Simulation summary

MACE-MPA-0 (machine-learned potential) run on BaCu2S2 [I4/mmm, #139], +5.4% shear, axes [001] and [100] (remark: without LO-TO splitting) finished: highest zone-center phonon = 258 cm-1
DFT (PBEsol) run on CaAgAs [P-6m2, #187] finished: volume = 21.8 Å³/atom [measured: CaAgAs (P-62m): volume = 21.32 Å³/atom (diffraction)]
r2SCAN meta-GGA run on NpTe2 [P4/nmm, #129] finished: density of states within about 0.2 eV of the Fermi level = 0.253 states/eV per atom, spin polarisation near the Fermi level = 39.38 %, largest spin moment on one atom = 3.897 μB
OFR2 run on Pd4In3Sn2Sb [P3m1] finished: volume = 20.9 Å³/atom
optB88-vdW run on Zr4FeCu3 [P4/mmm, #123] finished: density of states within about 0.2 eV of the Fermi level = 1.131 states/eV per atom, largest spin moment on one atom = 1.039 μB
r2SCAN meta-GGA run on Sr2Pt4Si3 [I-4m2, #119], (100) in-plane biaxial strain of -3% finished: lattice constant c = 19.50 Å, density = 10.09 g/cm³, mean distance to the nearest neighbour = 2.554 Å, shortest distance from Si to its first shell of neighbours = 2.334 Å, longest distance from Si to its first shell of neighbours = 2.621 Å, strain normal to the (100) plane = 3.632 %
SevenNet-0 (machine-learned potential) run on Nb5Mn4Ru [P4/mmm, #123] finished: shear modulus (Hill average) = 38.08 GPa, Young's modulus (Hill average) = 108.1 GPa, elastic constant C11 = 316.8 GPa, elastic constant C12 = 188.5 GPa, elastic constant C13 = 180.9 GPa, elastic constant C33 = 284.3 GPa
DFT (PBEsol) run on HfMn2Ni9 [P4/mmm, #123] finished: formation energy = -0.21 eV/atom
mBEEF run on Fe8P2Sb5As [Cm] (remark: doubtful: it includes the strain energy of another functional's geometry) finished: formation energy = -0.01 eV/atom
AM05 run on In2Ga5As6Sb [R3m, #160] (remark: doubtful: it includes the strain energy of another functional's geometry) finished: formation energy = -0.26 eV/atom
MACE-MPA-0 (machine-learned potential) run on Ce2Au2O2TeS [Imma, #74] finished: volume = 20.7 Å³/atom
mBEEF run on Sn2SiSSe5 [P3m1, #156] finished: electron effective mass = 0.54 m_e